Within revPBE, LuS (F4̄3m) (remark: doubtful: it includes the strain energy of another functional's geometry) is found to have a formation energy of -1.37 eV/atom. When LuS (Fm-3m) is measured, the formation enthalpy is -416.6 kJ/mol, or -2.159 eV/atom (powder, 298 K, Knudsen effusion mass spectrometry with Gibbs-Duhem integration).

Within r²SCAN, SnRb₂F₆ (Fm3̄m) is found to have a formation energy of -2.97 eV/atom.

Within PBE+D3(BJ), HfSnS4 (P-3m1) is found to have a formation energy of -1.12 eV/atom.

Within r²SCAN, Zr₂MgN₃Cl (P4/mmm) is found to have a formation energy of -1.65 eV/atom.

Within GGA-PBEsol, MoZrN₂ (P4/mmm) is found to have a formation energy of -1.10 eV/atom.

Ga4GeTe8 (C2/m) was studied in PBE+D3(BJ), where its formation energy equals -0.07 eV/atom.

Within GGA-PBE, antiperovskite GaFe₃C (ferromagnetic order) (remark: doubtful) is found to have a formation energy of -0.05 eV/atom.

Within GGA-PBEsol, VNb₃TaN₅ (R3m) is found to have a formation energy of -1.16 eV/atom.

Within PBEsol+D4, BiAu₂Cl (R3m) (remark: doubtful: it relaxed to a cell whose proportions differ from the given one's by over 8%) is found to have a formation energy of 0.16 eV/atom.

Within AM05, CuRuTi₂ (P4mm) is found to have a formation energy of -0.19 eV/atom.

In₃Mg (Pm3̄m) was studied in r²SCAN, where its formation energy equals -0.06 eV/atom.

Within GGA-PBE, NbTa2Si6 (C222) is found to have a formation energy of -0.51 eV/atom.

Within GGA-PBE, cubic PbCsCl₃ is found to have a formation energy of -1.57 eV/atom.

Ga2Al2AsSb3 (Pm) was studied in GGA-PBE, where its formation energy equals -0.20 eV/atom.

Al₂In₂Eu (Imm2) was studied in LAK, where its formation energy equals -0.24 eV/atom.

ScLi₆K (R3̄m) was studied in PET-OMat-S (machine-learned potential), where its formation energy equals 0.18 eV/atom.